Crystal; Space group; System; Method; Remark; Result; measured
MnGa4; Im-3m; -; DFT (PBEsol); -; max. atomic spin moment m_s 1.203 Bohr magnetons; ordered moment 0.8 μB (for Mn, at 1.5 K, by neutron powder diffraction, on a polycrystal)
Ge₂Bi₂S₅; -; 2D sheet; r2SCAN meta-GGA; -; mean in-plane stiffness (2D Young's modulus) 138.3 N/m; -
MgCd₂HgSe₄; Pmm2, #25; -3% [010] uniaxial strain; DFT (PBE); doubtful; hole effective mass (harmonic mean over directions) 0.166 mₑ; -
ordered Zr₀.₅Ti₀.₅O₂; P2₁/m, #11; at 2.5 GPa; DFT (PBE); -; calculated band gap 2.86 eV; Zr0.5Ti0.5O2 (alloy, Pbcn) at ambient pressure: band gap 3.65 eV (diffuse reflectance at room temperature)
Al₂NP; R3m, #160; -; PET-MAD-S 1.6 (machine-learned potential); -; lowest zone-center optical phonon frequency (negative if imaginary) 168.0 cm⁻¹; -
TiGeO4; F-43m; at 4.5 GPa; rigid-ion Morse (force field); -; V/N 21.2 Å^3/atom; -
W2Mo2SSe7; P3m1; -; GFN1-xTB (tight binding); -; electron band mass 0.99 mₑ; -
Th₃B₂C₃; P2/m, #10; -; PET-MAD-S 1.6 (machine-learned potential); -; V/N 15.6 Å^3/atom; -
TiSiC₂; P3m1, #156; -2.4% (0001) biaxial strain; RPBE; -; "hole effective mass (harmonic mean over directions) 0.633 mₑ; E(ε) − E(0) 15.09 meV/atom; average in-plane normal stress (+ tensile, − compressive) -8.228 GPa"; -
TaV₄WC₆; P6̄, #174; +0.8% (0001) biaxial strain; r2SCAN meta-GGA; -; "cell length a 5.050 Å; lattice parameter c 5.432 Å; ρ 8.867 g/cm^3; average nearest-neighbor distance 2.147 Å; shortest W–neighbor distance in the first coordination shell 2.146 Å; longest W bond length in the first coordination shell 2.146 Å"; -
Ti₂TaVGe₂Si₆; C2, #5; -2% [010] uniaxial strain; DFT (PBEsol); -; "DOS near E_F (about ±0.4 eV) 0.321 states/eV per atom; E(ε) − E(0) 5.894 meV/atom; uniaxial tensile stress (negative in compression) -6.811 GPa"; -
ordered Sn₀.₁₈₇₅Si₀.₃₁₂₅Ge₀.₅; Cm, #8; ordered Cm structure with 50% unlike-atom pairs; DFT (PBE); -; V/N 24.7 Å^3/atom; -
TiSi₂; Fm3̄m, #225; -; DFT-LDA; -; lowest zone-center optical phonon frequency (negative if imaginary) 199.4 cm⁻¹; -
HfVTi₂O₈; Cmm2, #35; +1% (100) biaxial strain; LAK; -; net magnetization 0.08 μB/atom; -
ordered W₀.₇₅Mo₀.₂₅Se₂; P6̄m2, #187; -0.75% [11̄00] uniaxial strain; rev-vdW-DF2; -; V/N 20.5 Å^3/atom; -
CdCl2-type CoCl₂; -; -; LDA (VWN); -; net magnetization 1.00 μB/atom; -
La₂GeSiO₇; Cm, #8; -; r2SCAN meta-GGA; -; electron band mass 0.55 mₑ; -
LiCa₂LaTi₄O₁₂; I4/mmm, #139; at 8 GPa; DFT-LDA; -; "cell length a 5.332 Å; lattice parameter c 15.09 Å; ρ 4.717 g/cm^3; average nearest-neighbor distance 2.035 Å; shortest Li–neighbor distance in the first coordination shell 2.666 Å; longest Li bond length in the first coordination shell 2.713 Å"; -
Cd4SeTe3; P3m1; +2% biaxial strain in the (0001) plane; PW91; -; electron band mass 0.05 mₑ; -
V3GeSe8; -; sheet; DFT (PBE); -; "cell length a 7.006 Å; unit-cell parameter b 12.10 Å; average nearest-neighbor distance 2.507 Å; thickness excluding van der Waals radii 3.053 Å; shortest Se–neighbor distance in the first coordination shell 2.494 Å; longest Se bond length in the first coordination shell 2.590 Å"; -
PbHfNP; -; 2D sheet, -3% equibiaxial in-plane strain; DFT (PBE); doubtful; "average nearest-neighbor distance 2.441 Å; thickness excluding van der Waals radii 4.630 Å; shortest P–neighbor distance in the first coordination shell 2.817 Å; longest P bond length in the first coordination shell 2.840 Å"; -
ordered Sc₀.₅In₀.₅N; P3m1, #156; at 5 GPa; DFT (PBEsol); -; "Voigt–Reuss–Hill shear modulus 42.40 GPa; Hill Young's modulus E_H 116.5 GPa; elastic modulus C11 245.6 GPa; elastic modulus C12 153.2 GPa; elastic modulus C13 131.3 GPa"; -
Hf₃SnO₈; I4̄2m, #121; -; rVV10+U; -; electron band mass 0.62 mₑ; -
ordered Sn₀.₂₅Si₀.₇₅; R3m, #160; +4.5% (0001) biaxial strain, out-of-plane dimension fixed; GFN1-xTB (tight binding); -; "E(ε) − E(0) 42.43 meV/atom; average in-plane normal stress (+ tensile, − compressive) 5.406 GPa"; -